{"formula": "KNaSe", "sg": "Pnma", "expt.": "volume 28.00 Å³/atom (diffraction)", "xc": "r2SCAN+rVV10", "average volume per atom [Å^3/atom]": 27.4}
{"formula": "Na3LiP2O7", "sg": "C2221", "xc": "r2SCAN", "average volume per atom [Å^3/atom]": 11.7}
{"formula": "LiVO2", "sg": "C2/m", "xc": "r2SCAN+U", "average volume per atom [Å^3/atom]": 8.9}
{"formula": "GeHgSe", "sg": "P3m1", "xc": "r2SCAN+rVV10", "average volume per atom [Å^3/atom]": 27.3}
{"formula": "GeMg2N4Si", "sg": "Pmn21", "xc": "r2SCAN", "average volume per atom [Å^3/atom]": 11.1}
{"formula": "Ca3Lu4O9", "sg": "R3", "xc": "r2SCAN", "average volume per atom [Å^3/atom]": 14.4}
{"formula": "Cs2MnS2", "sg": "Ibam", "expt.": "volume 33.54 Å³/atom (diffraction)", "xc": "r2SCAN+rVV10", "average volume per atom [Å^3/atom]": 31.9}
{"formula": "LiO2Tl", "sg": "I41/amd", "xc": "r2SCAN", "average volume per atom [Å^3/atom]": 11.9}